According to r2SCAN, BaPd2Bi2 in P21/m has a volume of 26.5 Å³/atom.
At the r2SCANh level, Bi8Ga16TeS31 in P1 shows a volume of 25.2 Å³/atom.
According to r2SCAN, ScHf15N8 in Imm2 has a volume of 15.4 Å³/atom.
According to BEEF-vdW, Gd2Si2O7 in P21/c has a volume of 12.4 Å³/atom. As measured, Gd2Si2O7 (P-1) has a volume of 12.29 Å³/atom (diffraction).
According to HSE06+D3, Ag2HgSiTeS3 in Cm has a volume of 23.2 Å³/atom.
According to r2SCAN, NbTe3 in Cmcm has a volume of 27.8 Å³/atom.
According to r2SCAN+rVV10, La5As4Se in Immm has a volume of 29.1 Å³/atom.
According to r2SCAN, ScNiGa2 in Cmcm has a volume of 15.3 Å³/atom. In the lab, ScNiGa2 (Cmcm) shows a volume of 15.59 Å³/atom (diffraction).